Calculated properties

| Compound | Space group | Case | measured | Functional | Remark | Result |
|---|---|---|---|---|---|---|
| ordered In₀.₆Ga₀.₄P₀.₆As₀.₄ | #44 | - | - | PBEsol | - | volume per atom 24.2 A^3/atom |
| MgCdSeTe | R3m | at 3 GPa | - | HSE06 | - | calculated smallest direct gap 1.922 eV |
| ZnHfO₃ | #161 | - | - | SCAN+rVV10 | - | effective mass of electrons 0.41 m0 |
| MgZrAuAg | #216 | - | - | PBEsol | without LO-TO splitting | ω_max(Γ) 242 cm^-1 |
| cadmium silicon diphosphide (CdSiP₂) | #122 | - | - | PBEsol | - | volume per atom 20.9 A^3/atom |
| BiAlO₂S | #99 | - | - | HSE06+BSE | - | refractive index at 589 nm including excitonic effects 2.773 |
| LaFBr₂ | #194 | +1.5% uniaxial strain along [11-20], other dimensions held | - | r2SCAN+rVV10 | - | E_strained − E_unstrained 1.735 meV atom⁻¹; uniaxial stress σ (positive in tension) 1.363 GPa |
| Ba2Zn4Bi3P | C222 | +1.5% biaxial strain in the (001) plane | - | PBEsol | - | mean in-plane stress (negative in compression) 1.407 GPa |
| germanium (Ge) | #11 | - | - | r2SCAN | - | mean bond length between the Ge site and its 4 nearest neighbours 2.465 angstrom |
| Sr2CuO3 | Immm | - | - | PET-OMat-S (machine-learned potential) | - | softest optical mode frequency at q = 0 (negative if unstable) 113.2 cm^-1 |
| RbKCaH₄ | #107 | +1.8% shear strain between [001] and [100] | - | RS-DDH | - | calculated electronic band gap 5.95 eV |
| LaRhGa | #38 | - | - | PBEsol | - | λ_e-ph 0.940; electron mean free path (EMFP) at 300 K 2.863 nm |
| Hg3STe2 | Cc | - | - | r2SCAN | - | mean bond length at the Te site for 4-fold coordination 2.837 angstrom |
| Mg₅Pd | #123 | - | - | PBEsol | - | softest optical mode frequency at q = 0 (negative if unstable) 82.87 cm^-1; e-ph resistivity at 300 K (I ∥ ab) 5.502 μΩ cm; ρ_c (phonon-limited, 300 K) 6.114 μΩ cm; λ_e-ph 0.259; electron mean free path (EMFP) at 300 K 20.34 nm |
| CaAuP | #194 | - | - | MACE-MPA-0 (machine-learned potential) | without LO-TO splitting | ω_max(Γ) 230 cm^-1 |
| PbHg₄S₄Se | #160 | - | - | PBEsol+D3(BJ) | - | volume per atom 27.3 A^3/atom |
| NiZnAs | F-43m | - | - | r2SCAN | - | room-temperature resistivity 19.2 μΩ cm |
| MgPd₅Al₄ | #123 | - | - | HISS | - | calculated electronic band gap 0.00 eV |
| Zn4GaSi | Pmmm | - | - | HSE06 | doubtful: it includes the strain energy of another functional's geometry | formation energy per atom 0.18 eV per atom |
| Ba₂PtAu | #38 | at 1.5 GPa | - | r2SCAN | - | a-axis length 4.722 angstrom; cell parameter along the c axis 11.78 angstrom; calculated density 9.088 g/cm3; mean nearest-neighbor separation 3.139 angstrom; minimum distance from Pt to its nearest neighbors 2.979 angstrom; dilatation ΔV/V -3.422 % |
| Pt6Al2B | Fm-3m | - | - | rev-vdW-DF2 | doubtful: it includes the strain energy of another functional's geometry | formation energy per atom -0.54 eV per atom |
| InCu₄Sn | #216 | - | - | PBEsol | - | room-temperature resistivity 8.7 μΩ cm |
| Heusler MnPd₂Sn | - | - | saturation moment per atom = 1.058 μB (saturation magnetisation) | HSE06 | - | net magnetic moment μ 1.13 μB/atom |
| ScSbNi₂O₆ | #146 | -1% biaxial strain in the (11-20) plane | - | r2SCAN+rVV10 | not the ground state | net magnetic moment μ 0.40 μB/atom |